Computed values

## BaSrTi2O6 (BST50) [P4/mmm, tetragonal], biaxial ε∥ = -0.75%, (100) plane
PBEsol results
mean electron effective mass: 0.55 m_e

## BaHfO2F2 [R3m, rhombohedral]
PBE results
density: 7.167 g/cm³
lattice constant a: 3.881 Å

## La2NiSnO6 [Fm-3m, cubic], external pressure of 10 GPa
PBE results
volume: 12.2 Å³/atom

## Rb2TaCl6 [Fm-3m, cubic]
PET-OMat-S (machine-learned potential) results
longitudinal speed of sound in a polycrystal: 2.381 km/s
transverse speed of sound in a polycrystal: 1.272 km/s
elastic Debye temperature: 135.5 K

## W2SeO9 [P4/mmm, tetragonal]
LDA results
remark: doubtful: the average over energy may be far from the value at the Fermi level itself, and can even change the other way
density of states within about 0.4 eV of the Fermi level: 0.338 states/eV per atom

## AlSi2O6 [C222, orthorhombic]
MACE-MPA-0 (machine-learned potential) results
volume: 15.3 Å³/atom

## ordered WSe1.75S0.25 [Cm, monoclinic]
PBE+D3(BJ) results
volume: 19.6 Å³/atom

## cubic LaAlO3 [Pm-3m]
PBEsol results
lowest optical phonon at the zone centre (negative if imaginary): 153.8 cm⁻¹

## hexagonal tantalum diboride, external pressure of 2 GPa
PBE results
change in volume: -0.654 %

## ScOs2 [P63/mmc, hexagonal], ε_[1-100] = +0.5%, uniaxial
r2SCAN results
volume: 16.6 Å³/atom

## SrMg4Si3 [P4/mmm]
PBE results
calculated band gap: 0.00 eV

## Hf2TiVN4 [Cmmm, orthorhombic], biaxial ε∥ = -1%, (001) plane
SCAN results
remark: doubtful
volume: 10.4 Å³/atom

## α-silicon nitride
PBEsol results
remark: without LO-TO splitting
highest zone-center phonon frequency: 1013 cm-1
experiment: highest zone-centre phonon = 1034 cm⁻¹ (powder, Raman spectroscopy at room temperature)

## GeSi11 [R3, rhombohedral]
r2SCAN results
elastic constant C13: 34.35 GPa
elastic constant C33: 223.0 GPa
elastic constant C44: 53.15 GPa

## CuCoAl [Pmmm]
LDA results
density of states within about 0.2 eV of the Fermi level: 0.586 states/eV per atom
mean Fermi velocity: 4.695 10⁵ m/s

## 4H-silicon carbide, biaxial ε∥ = +1.5%, (0001) plane
revPBE results
energy relative to the unstrained cell: 7.570 meV/atom
mean in-plane stress, positive in tension: 7.975 GPa